Computed values

AgSbSn (No. 107) was studied in HSE06 hybrid DFT (remark: doubtful: it relaxed to a cell whose proportions differ from the given one's by over 8%), where its computed VBM–CBM gap equals 0.00 eV.
cuprous chromite (CuCrO₂) (No. 63) (under 6 GPa) was studied in DD-r2SCANH, where its computed VBM–CBM gap equals 2.80 eV. Experimentally, CuCrO2 (R-3m) at ambient pressure has a band gap of 3.2 eV.
Ga₅AlN₆ (No. 65) (-2% (001) biaxial strain) was studied in HISS, where its computed VBM–CBM gap equals 2.58 eV.
W₂Ge (No. 164) was studied in HISS+SOC, where its computed VBM–CBM gap equals 0.00 eV.
In₂AlSb₃ (No. 156) was studied in HSE12, where its computed VBM–CBM gap equals 1.09 eV.
BaZn4Si3 (P4/mmm) was studied in AM05, where its computed VBM–CBM gap equals 0.00 eV.
Within HSE06 hybrid DFT, Mg₉InSi₂ (No. 123) is found to have a computed VBM–CBM gap of 0.00 eV.
In3NPAs (P3m1) (at 4 GPa) was studied in rev-vdW-DF2, where its computed VBM–CBM gap equals 0.00 eV.
Within HSE06 hybrid DFT, KMgCuS₂ (No. 13) (under +1.5% shear between [001] and [010]) is found to have a computed VBM–CBM gap of 3.67 eV.
Within mBEEF, HfSc₃Ta₄Ga₄ (No. 107) (-1.5% [100] uniaxial strain) is found to have a computed VBM–CBM gap of 0.00 eV.
Within HSE06 hybrid DFT, MnRh₂Ga (No. 225) (+1.5% [001] uniaxial strain) is found to have a computed VBM–CBM gap of 0.00 eV.
Within HSE06 hybrid DFT, h-BN (P63/mmc) is found to have a computed VBM–CBM gap of 5.51 eV. Experimentally, it has a band gap of 6.4 eV (hexagonal, approximate).
hcp zirconium (under +4.5% shear between [112̄0] and [0001]) was studied in r2SCAN meta-GGA, where its computed VBM–CBM gap equals 0.00 eV. As measured, unstrained Zr (P63/mmc) has a band gap of 0 eV (a metal, no gap).
Within HSE06 hybrid DFT, AlB4N5 (I-4) is found to have a computed VBM–CBM gap of 5.38 eV.
Within r2SCAN+rVV10, InCuSn (No. 216) is found to have a computed VBM–CBM gap of 0.00 eV.
Within HSE12s, HfNbN₂ (No. 25) is found to have a computed VBM–CBM gap of 0.00 eV.
HfSn2S5Se (P3m1) (on the lattice of HfTi2S5Se) was studied in optPBE-vdW (remark: doubtful: the gap is so narrow that the bands may be crossed or inverted), where its computed VBM–CBM gap equals 0.06 eV.
Within DFT (PBEsol), ZrTi₄VN₆ (No. 156) is found to have a computed VBM–CBM gap of 0.00 eV.
Y4Ir3Pd (P4/mmm) was studied in PBEsol+SOC, where its computed VBM–CBM gap equals 0.00 eV.
Within r2SCAN meta-GGA, HfNb₂Mo (No. 123) (under +4.5% shear between [001] and [100]) is found to have a computed VBM–CBM gap of 0.00 eV.
Within DFT-LDA, KAgSnF₆ (No. 149) is found to have a computed VBM–CBM gap of 2.19 eV.
Within HSE06 hybrid DFT, NbCoAg (No. 194) is found to have a computed VBM–CBM gap of 0.00 eV.
vanadium digermanide (VGe₂) (No. 139) was studied in HISS+SOC, where its computed VBM–CBM gap equals 0.00 eV.
Within HSE06 hybrid DFT, palladium tetrafluoride (PdF₄) (No. 43) (+1.6% (001) biaxial strain) is found to have a computed VBM–CBM gap of 2.94 eV.